Computed values

We ran DFT (PBE) on YMoNi11 (space group Imm2) and found that its ΔE<sub>f</sub> is -0.14 eV per atom.
We ran DFT (PBEsol) on PdSn3 (space group Pmmn) and found that its ΔE<sub>f</sub> is -0.25 eV per atom.
When Rb2Na2Au2SbP (space group Pm) is calculated with PET-MAD-S 1.6+D3(BJ) (machine-learned potential), the ΔE<sub>f</sub> is -0.55 eV per atom.
We ran DFT (LDA) on In<sub>2</sub>Al<sub>2</sub>SeS<sub>3</sub> (space group C2/m, no. 12) (remark: doubtful: it includes the strain energy of another functional's geometry) and found that its ΔE<sub>f</sub> is -0.79 eV per atom.
When ZrPt<sub>2</sub>SSe<sub>5</sub> (space group Cm, no. 8) is calculated with r²SCAN+D3(BJ), the ΔE<sub>f</sub> is -0.82 eV per atom.
We ran DFT (LDA) on cubic CdTiO<sub>3</sub> (remark: doubtful: it includes the strain energy of another functional's geometry) and found that its ΔE<sub>f</sub> is -2.34 eV per atom. When CdTiO3 (R-3) is measured, the formation enthalpy is -1231 kJ/mol (298 K, Barin's thermochemical tables).
When Cu<sub>2</sub>AuAl (space group P4/mmm, no. 123) is calculated with SOGGA, the ΔE<sub>f</sub> is -0.20 eV per atom.
When Rb<sub>2</sub>Li<sub>4</sub>UO<sub>6</sub> (space group P-3m1, no. 164) is calculated with DFT (r2SCAN), the ΔE<sub>f</sub> is -2.30 eV per atom.